According to r²SCAN, K6Sn2SiS9 in Pnma has a mean atomic volume of 27.8 Å³ per atom. According to r2SCAN+U, Sr$_{7}$PbCu$_{16}$O$_{24}$ (strontium lead copper oxide) in Pmmm, #47 (remark: without LO-TO splitting) has an ω$_{max}$(Γ) of 647 cm⁻¹. At the the study of doping limits (r2SCAN, against HSE06's band edges) level, RbZnP (rubidium zinc phosphide) in P6$_{3}$/mmc, #194 shows a p-type doping limit relative to the valence band maximum of -0.65 eV and an upper limit of the Fermi level under n-type doping, measured down from the CBM of -0.54 eV. According to r²SCAN, the (0001) surface of Ba2HfTaO6 in P-3m1 has a work function φ of 2.33 eV. According to r2SCAN+U, orthorhombic lanthanum vanadite has a mean atomic volume of 12.2 Å³ per atom. Experimentally, it has a volume of 12.08 Å³/atom (diffraction). According to r2SCAN+rVV10, Al$_{2}$GeTe in I$\bar{4}$2d, #122 has a ρ of 3.98 g cm⁻³, an E$_{compound}$ − E$_{competing}$ phases of -1 meV per atom and a cohesion energy of 3.76 eV atom⁻¹. According to r2SCAN+rVV10, Li$_{3}$AlP$_{2}$ (lithium aluminum phosphide) in Cmce, #64 has a ΔH$_{f}$ of -0.85 eV atom⁻¹. According to PBEsol, Cs$_{2}$ZnTe$_{2}$ (cesium zinc telluride) in P4$_{2}$/mcm, #132 has a mean atomic volume of 41.2 Å³ per atom.